First-principles data

DFT (PBEsol) gives intermetallic PtCo7 in P-6m2 a mass density of 11.39 g/cm^3, an avg. NN distance r_NN of 2.458 Å, a cell length a of 5.034 Å, a length of lattice vector c of 4.035 Å and an average of the 12 shortest interatomic distances from the Co site of 2.500 Å.
DFT (PBEsol) gives Mn5Ni7 in Cmmm (remark: doubtful) a density of states within about 0.4 eV of the Fermi energy of 1.148 states/eV per atom, a spin polarisation near the Fermi level of 2.15 %, a modulus of rigidity (Hill average) of 104.0 GPa, a Hill-averaged Young's modulus of 261.8 GPa, a maximum atom-resolved spin moment of 2.856 μ_B and an isotropic Poisson ratio (VRH) of 0.258.
Stillinger-Weber (force field) gives ordered Cd0.5Zn0.5Se0.5Te0.5 in Pmm2 a bulk modulus B of 56 GPa.
PET-OMat-S (machine-learned potential) gives HfNiGe (hafnium nickel germanide) in P21/m a volume of 15.4 Å3/atom.
PBEsol+SOC predicts that PuRu2 in P63/mmc has a density of states within about 0.4 eV of the Fermi energy of 2.051 states/eV per atom, a maximum atom-resolved spin moment of 4.199 μ_B and a largest orbital moment magnitude on any atom of 2.319 μ_B.
LAK gives La6O6SeS2 in P-31m (in the Yb6O6SeS2 lattice) a calculated energy gap of 3.59 eV.
WC gives PbTeWO6 in P3 a calculated energy gap of 2.61 eV.
TASK gives GaB2As3 in Imm2 (in the GaB2P3 lattice) a calculated energy gap of 0.61 eV.
r2SCAN meta-GGA gives Ag2HfSSe2 in C2/m a mass density of 6.943 g/cm^3, an avg. NN distance r_NN of 2.541 Å, a cell length a of 19.73 Å, a unit-cell edge length b of 3.867 Å, a length of lattice vector c of 7.328 Å and a cell angle beta (conventional cell) of 90.57 °.
rev-vdW-DF2 gives NbW3S7Se in P3m1 (+1.5% biaxial (0001) strain at constant perpendicular cell length) a density of states within about 0.4 eV of the Fermi energy of 0.215 states/eV per atom, a strain energy per atom of 6.315 meV/atom and an average of the two in-plane principal stresses (tension taken as positive) of 3.817 GPa.
B3LYP predicts that Ce2HfO6 (cerium hafnium oxide) in P-3m1 has a calculated minimum direct band gap of 3.430 eV.
DD-r²SCANH gives CsClF2 in R-3m a calculated energy gap of 8.92 eV.
DFT-LDA predicts that CaSn2S3 (calcium tin sulfide) in P-3m1 has a wavenumber of the lowest-lying optical phonon at the Brillouin zone centre (negative if imaginary) of 60.75 cm^-1.
DSH gives C6H12N2PdS4 in P-1 a calculated energy gap of 4.90 eV.
When HfGe2 (Cmcm) is measured, a = 3.815, b = 15.004, c = 3.78 Å (diffraction, on the paper's own axes). r2SCAN meta-GGA gives C49 hafnium digermanide (-3% axial strain in the [100] direction) a cell length a of 3.668 Å, a unit-cell edge length b of 15.16 Å, a length of lattice vector c of 3.774 Å, a mass density of 10.24 g/cm^3, an avg. NN distance r_NN of 2.649 Å and a minimum first-shell distance around Hf of 2.735 Å.
SevenNet-l3i5+D3(BJ) (machine-learned potential) predicts that Dy2Si2O7 (dysprosium disilicate) in C2/m (remark: without LO-TO splitting) has a highest Γ-point phonon frequency of 1058 cm^-1.
rVV10 predicts that Rn in P63/mmc has an electron band mass of 0.26 mₑ.
MS0 gives CuSbF6 in P3m1 a net magnetization of 0.08 Bohr magnetons per atom.
DFT-LDA predicts that Fe2AsI in R3m (at 1.5 gigapascals) has a density of states within about 0.2 eV of the Fermi energy of 1.021 states/eV per atom, an average electron speed at the Fermi level of 1.449 10⁵ m/s, a spin polarisation near the Fermi level of 37.08 % and a maximum atom-resolved spin moment of 1.999 μ_B.
DFT (PBEsol) gives ordered Ga0.2In0.8As0.4Sb0.6 in I-4m2 (+3% strain along [100], no Poisson relaxation) a strain energy per atom of 6.782 meV/atom and a uniaxial tensile stress (negative in compression) of 2.310 GPa.
DFT-LDA gives AgAuSnO2 (silver gold tin oxide) in C2/c (remark: doubtful: it relaxed to a cell whose proportions differ from the given one's by over 8%; without LO-TO splitting) a highest Γ-point phonon frequency of 555 cm^-1.
DFT (PBEsol) predicts that Sc5SiTe4 in I4/m has a bulk modulus B of 70 GPa.
LAK predicts that ordered Mg0.125Zn0.875O in Cm (remark: doubtful: it includes the strain energy of another functional's geometry) has a formation enthalpy of -1.94 eV/atom.
r2SCAN meta-GGA predicts that ordered HgSnP1.5Sb0.5 in C2 has a volume of 27.6 Å3/atom.
As measured, La2Zr2O7 (Fd-3m) has a formation enthalpy of -4102 kJ/mol (powder, 298 K, high-temperature oxide melt drop solution calorimetry). r2SCAN meta-GGA gives pyrochlore lanthanum zirconate a formation enthalpy of -3.87 eV/atom.
HSE06 hybrid DFT gives Ca3CrN3 (calcium chromium nitride) in Cmcm a net magnetization of 0.14 Bohr magnetons per atom.
vdW-DF-C09 gives intermetallic V6MoFe in P4/mmm (biaxially strained by +2.4% in the (001) plane) a calculated energy gap of 0.00 eV.
In the lab, C18H4F4N4S4 (P-1) shows a volume of 12.15 Å³/atom (93 K, diffraction). rVV10 predicts that C18H4F4N4S4 in P-1 has a volume of 12.0 Å3/atom.
r2SCAN meta-GGA gives MnAlB (manganese aluminum boride) in C2/m (biaxially strained by +2.4% in the (001) plane) a longest Al–neighbour distance in the first coordination sphere of 2.176 Å and an ε_zz (z normal to the (001) plane) of -1.881 %.
HSE12 gives La2RhCuB2N2 in P-4m2 a calculated energy gap of 0.00 eV.
MS0 predicts that LuScH2Br4 in P-6 (remark: doubtful: it includes the strain energy of another functional's geometry) has a formation enthalpy of -1.56 eV/atom.
HSEsol gives intermetallic TiNiCu4Al2 in Pmmm (+2% biaxial (010) strain at constant perpendicular cell length) a calculated energy gap of 0.00 eV.